{"compound": "Ba4S3Cl2", "space_group": "C2/m", "method": "r²SCAN", "formation energy [eV per atom]": -2.5}
{"compound": "Rb4CdI6", "space_group": "Im-3m", "method": "r²SCAN+rVV10", "formation energy [eV per atom]": -1.4}
{"compound": "K2NaAlBi2", "space_group": "Ibam", "method": "r²SCAN+rVV10", "formation energy [eV per atom]": -0.5}
{"compound": "ordered Na0.5Li0.5CaF3", "space_group": "Cmc21", "method": "r²SCAN", "formation energy [eV per atom]": -3.7}
{"compound": "Co2Pt8Be", "space_group": "P4/mmm", "method": "r²SCAN", "formation energy [eV per atom]": -0.2}
{"compound": "LiH5TeO6", "space_group": "P1", "method": "PBE", "formation energy [eV per atom]": -1.1}
{"compound": "double perovskite Sr2CeIrO6", "method": "PBE", "formation energy [eV per atom]": -2.4}
{"compound": "LaPt4Si", "space_group": "P6/mmm", "method": "r²SCAN", "formation energy [eV per atom]": -1.0}
{"compound": "PuPdAs", "space_group": "P63/mmc", "method": "r²SCAN", "formation energy [eV per atom]": -1.1}
{"compound": "Mn2CoSnN", "space_group": "P4/mmm", "method": "r²SCAN", "formation energy [eV per atom]": -0.2}
{"compound": "BaZrCl6", "space_group": "R-3", "method": "r²SCAN+rVV10", "formation energy [eV per atom]": -2.5}
{"compound": "Al2SiO4F2", "space_group": "Pnma", "lab value": "formation enthalpy -3084 kJ/mol (topaz, powder, 298.15 K, oxide-melt solution calorimetry with ancillary data)", "method": "r²SCAN", "formation energy [eV per atom]": -3.4}
{"compound": "Ti3VAl2C2", "space_group": "P3m1", "method": "r²SCAN", "formation energy [eV per atom]": -0.7}
{"compound": "Mg5Si2Te", "space_group": "P4/nmm", "method": "r²SCAN+rVV10", "formation energy [eV per atom]": -0.4}
{"compound": "Li2AuF5", "space_group": "P4/ncc", "method": "r²SCAN", "formation energy [eV per atom]": -2.1}
{"compound": "KHf2AsSe3", "space_group": "P-1", "method": "r²SCAN", "formation energy [eV per atom]": -1.4}